DFT results

GGA-PBEsol predicts that rutile TiO2 ((100) film strained 50% of the way to the lattice of RhO2, space group Pnn2, the ideal rutile cell's axes) (remark: not checked against measurements) has a unit-cell edge length a of 4.586 Å, a unit cell parameter b of 4.530 Å, a c-axis lattice constant of 3.009 Å and a volume per f.u. of 31.26 Å3. r2SCAN meta-GGA gives L10 TiGa a lattice parameter along the a axis of 2.795 Å and a c-axis lattice parameter of 3.9524 Å. DFT-LDA gives polar orthorhombic (Pca21) ZrO2 with Ce on 9.38% of the cation sites (stress-free, one quasi-random Zr29Ce3O64 cell) a unit-cell edge length a of 5.235 Å, a b-axis lattice parameter of 5.056 Å and a c-axis lattice parameter of 5.077 Å. GGA-PBEsol predicts that LuPb3 in Pm-3m has a lattice parameter along the a axis of 4.782 Å. Experiment gives it a = 4.786 Å (powder, diffraction). r2SCAN meta-GGA predicts that CaSi2 in I41/amd has a lattice parameter along the a axis of 4.265 Å and a c-axis lattice parameter of 13.500 Å. In experiments on CaSi2 (I41/amd), a = 4.283, c = 13.52 Å (tetragonal). DFT-LDA predicts that anatase TiO2 ((112) film at +1% biaxial strain, space group C2/c, the ideal anatase cell's axes a ≤ b) (remark: not checked against measurements) has a unit-cell edge length a of 3.747 Å, a unit cell parameter b of 3.747 Å, a c-axis lattice constant of 9.516 Å, a volume per f.u. of 33.39 Å3 and a maximum deviation from 90° of the angles between lattice vectors of 1.0 °. r2SCAN+rVV10 predicts that layered hexagonal AlN alloyed with Sc (12.5% of the cation sublattice), flat layers imposed (zero stress, one Al42Sc6N48 special quasirandom structure (SQS)) has a unit-cell edge length a of 3.344 Å and a c-axis lattice parameter of 4.184 Å. GGA-PBEsol gives ε-CoSi a lattice parameter along the a axis of 4.3857 Å. Measurements on it find a = 4.444 Å (B20).